HSE06 hybrid DFT predicts that indium sulfide (In6S7) (space group P2_1/m, monoclinic) (-1.5% equibiaxial strain in (001)) has a calculated E_g^dir of 0.815 eV. Measurements on unstrained In6S7 (P21/m) find a band gap of 0.64 eV (single crystal, electrical conductivity and Hall coefficient against temperature).
TM gives indium aluminum phosphide (InAl2P3) (space group C2/m, monoclinic) a calculated E_g^dir of 0.697 eV.
r2SCAN meta-GGA predicts that ordered MgSn0.5Si0.5As2 (space group I-4, tetragonal) (-1% equibiaxial strain in (100)) has a calculated E_g^dir of 1.594 eV.
HSE12 gives GaO3Si (space group P-31m, trigonal) (shear strain of +0.75% between the [1-100] and [0001] directions) a calculated E_g^dir of 5.870 eV.
TASK predicts that C10H4F2O2S (space group Pnma, orthorhombic) (1.5 GPa) has a calculated E_g^dir of 4.178 eV.
DFT-LDA predicts that CF3I (space group Cmce) (at 1 GPa) has a calculated E_g^dir of 3.317 eV.
SCAN0 predicts that GeBr4 (space group C2/c) (at 8 GPa) has a calculated E_g^dir of 4.827 eV.
HSE06 hybrid DFT gives ordered Cu2Zn0.5Cd0.5SiS2Se2 (space group P1, triclinic) (uniaxial [010] strain of -1%) a calculated E_g^dir of 1.947 eV.
HSE06 hybrid DFT gives magnesium scandium oxide (MgSc2O4) (space group Cmce, orthorhombic) (using the MgLu2O4 cell parameters) a calculated E_g^dir of 4.889 eV.
HSE06 hybrid DFT predicts that HgPbZnCdS4 (space group Cm) has a calculated E_g^dir of 2.281 eV.
HSE12 predicts that β-As2Te3 (space group R-3m) (+2.25% biaxial strain in the (0001) plane) has a calculated E_g^dir of 0.364 eV. When unstrained As2Te3 (C2/m) is measured, the band gap is 1.0 eV (298 K).
HSE06+D3 predicts that cinnabar (HgS) (space group P3221) (+0.75% biaxial strain in the (11-20) plane) (remark: doubtful: two programs disagree under rev-vdW-DF2) has a calculated E_g^dir of 2.650 eV. Experiment gives unstrained HgS (P3221) a band gap of 2.0 eV.
DFT (PBEsol) predicts that ordered Mg0.5Cd0.5S0.25Se0.75 (space group P3m1, trigonal) has a calculated E_g^dir of 1.219 eV.
DD-r2SCANH predicts that copper tantalum fluoride (CuTaF6) (space group P4_2/mcm, tetragonal) has a calculated E_g^dir of 4.508 eV.
HSE06 hybrid DFT predicts that cobalt tungsten silicide (Co2WSi3) (space group P-4m2, tetragonal) (+1.6% equibiaxial strain in (001)) has a calculated E_g^dir of 1.061 eV, an E(ε) − E(0) of 7.960 meV per atom and a mean in-plane stress σ_∥ (positive = tensile) of 6.091 GPa.
DFT-LDA predicts that BaCuSeF (space group P4/nmm) has a calculated E_g^dir of 1.284 eV. As measured, it has a band gap of 3.0 eV (optical measurement).
HLE17 gives zinc telluride (ZnTe) (space group P6_422, hexagonal) a calculated E_g^dir of 0.882 eV. Experiment gives ZnTe (F-43m) a band gap of 2.39 eV (2 K).
rVV10 gives ClHSTi (space group R3m, rhombohedral) (using the ZrSHCl cell parameters) a calculated E_g^dir of 1.009 eV.
DD-r2SCANH predicts that Rb2Sb2Si (space group Ibam, orthorhombic) (+1% biaxial (010) strain at constant perpendicular cell length) has a calculated E_g^dir of 1.776 eV.
r2SCAN meta-GGA predicts that AsHSr (space group R3m, rhombohedral) has a calculated E_g^dir of 1.987 eV.
HSE06 hybrid DFT predicts that cadmium beryllium telluride (Cd2Be3Te5) (space group I-4m2, tetragonal) has a calculated E_g^dir of 2.573 eV.
WC gives GeOSr3 (space group Pnma, orthorhombic) a calculated E_g^dir of 0.341 eV.
DD-RSH-CAM predicts that C4H4N8 (space group P2_1/c, monoclinic) (0.5 GPa) has a calculated E_g^dir of 5.133 eV.
sX-LDA predicts that C3Cl6 (space group P-1, triclinic) has a calculated E_g^dir of 4.108 eV.